## Ca3CdZnAs2Se2 (R3m)
r2SCAN meta-GGA results
electronic dielectric permittivity ε$_{el}$ (r2SCAN meta-GGA): 7.68

## Mg2TiO4 (Pnma), (100) surface
r2SCAN meta-GGA results
γ$_{surf}$: 1.11 J m-2

## MgHg$_{2}$Te$_{3}$ (#9)
HSE06 with spin-orbit coupling where it matters, averaged at 300 K, over all directions results
HSE06 mean hole effective mass m$_{h}$*: 0.53 m0

## La16TbIr15O48 (P-1)
r2SCAN meta-GGA results
shear modulus G: 55 GPa
modulus of elasticity: 150 GPa

## Li4MgGe2Se7 (Cc)
derived from HSE06, and from the study of doping limits (r2SCAN, against HSE06's band edges) results
separation of the n-type and p-type Fermi-level pinning energies: 0.93 eV

## stannite-type Cu2HgSnTe4
r2SCAN meta-GGA results
heat of formation: -0.19 eV/atom

## EuBO$_{3}$ (#167)
r2SCAN meta-GGA results
shear modulus G: 34 GPa
modulus of elasticity: 94 GPa

## VMnFeSi (#216)
RPA on RPBE's orbitals, for r2SCAN's lowest face results
surface energy in the random phase approximation: 2.95 J m-2

## Zr$_{7}$C$_{6}$Bi$_{2}$ (#164)
r2SCAN meta-GGA results
V/N: 16.4 Å3/atom

## SrVN2 (P4/nmm)
r2SCAN+rVV10 results
compression modulus: 134 GPa

## CuTe (#166)
r2SCAN meta-GGA results
heat of formation: -0.01 eV/atom
measured: CuTe (Pmmn): formation enthalpy -23.19 kJ/mol (powder, 298 K, high-speed emf)

## Ca$_{2}$ThB$_{6}$C$_{6}$ (#55), (001) surface plane
r2SCAN meta-GGA results
remark: on (001), C next to Th, H to Ca and Th
DFT-r2SCAN energy of side-by-side CH$_{4}$ dissociation products: -1.39 eV

## Ir$_{2}$Ga$_{2}$Ge (#60)
r2SCAN meta-GGA results
calculated density: 12.81 g/cm³
E$_{compound}$ − E$_{competing}$ phases: 12 meV/atom
E$_{coh}$ per atom: 5.21 eV/atom
density of states at the Fermi level: 0.07 per eV per atom

## Hf$_{4}$Te$_{5}$ (#59)
r2SCAN+rVV10 results
magnetization M: 0.00 Bohr magnetons per atom

## ScHf$_{3}$C$_{4}$ (#10)
r2SCAN meta-GGA results
magnetization M: 0.00 Bohr magnetons per atom

## Lu2BiO2 (Amm2)
r2SCAN+rVV10 results
heat of formation: -2.87 eV/atom

## sulvanite-type Cu$_{3}$TaS$_{4}$ (#215)
DD-r2SCANH with spin-orbit coupling results
bandgap difference (lowest direct − fundamental, DD-r2SCANH): 0.53 eV

## NbW$_{3}$Mo$_{2}$ (#74), (011) surface plane
r2SCAN meta-GGA results
work function Φ: 3.69 eV

## Fe$_{8}$Co$_{16}$BeSn$_{7}$ (#225)
r2SCAN meta-GGA results
largest local moment: 3.17 Bohr magnetons
saturation magnetization: 1.31 T
absolute value of the spin polarization at E$_{F}$: 100 %
energy by which FM order is favored over the best competing order: 133 meV per magnetic atom

## Mn$_{2}$RuCu (#123)
r2SCAN meta-GGA results
magnetization M: 0.00 Bohr magnetons per atom

## SbBr$_{3}$ (#148)
HSE06 hybrid DFT results
computed E$_{gap}$: 3.36 eV

## Gd$_{7}$Cu$_{16}$UO$_{32}$ (#3)
r2SCAN+U results
heat of formation: -1.93 eV/atom

## Ti$_{3}$O$_{4}$ (#65)
r2SCAN meta-GGA results
V/N: 10.2 Å3/atom

## In2V2O7 (Fd-3m)
r2SCAN meta-GGA results
compression modulus: 213 GPa

## EuCo$_{5}$ (#62)
r2SCAN meta-GGA results
V/N: 14.9 Å3/atom

## Ta$_{2}$Te$_{2}$O$_{11}$ (#15)
r2SCANh results
V/N: 11.7 Å3/atom

## SnAs$_{3}$ (#166)
r2SCAN+rVV10 results
weighted surface energy of the Wulff shape: 0.52 J m-2
Wulff area fraction of the main facet family: 40 %
flatness of the Wulff construction: 1.78
elongation of the Wulff shape: 1
Wulff shape sphericity Ψ: 0.87
E$_{f}$ of a 5 nm nanoparticle: 0.048 eV/atom

## ZnV$_{3}$O$_{8}$ (#46)
r2SCAN+U results
compression modulus: 120 GPa

## ScAs (#194)
r2SCAN meta-GGA results
shear modulus G: 61 GPa
modulus of elasticity: 150 GPa

## TiO2 (Cm)
r2SCAN meta-GGA results
calculated density: 3.80 g/cm³
E$_{compound}$ − E$_{competing}$ phases: 108 meV/atom
E$_{coh}$ per atom: 6.67 eV/atom
measured: TiO2 (rutile, P42/mnm): cohesive energy 6.6 eV per atom; TiO2 (α): density 4.14 g/cm³

## K$_{4}$Sn$_{2}$GeSi (#82)
HSE06 hybrid DFT results
computed smallest direct gap: 1.51 eV
computed band gap with SOC: 1.37 eV

## Bi$_{8}$Mo$_{7}$Se$_{14}$S$_{12}$ (#143)
r2SCAN+rVV10 results
heat of formation: -0.69 eV/atom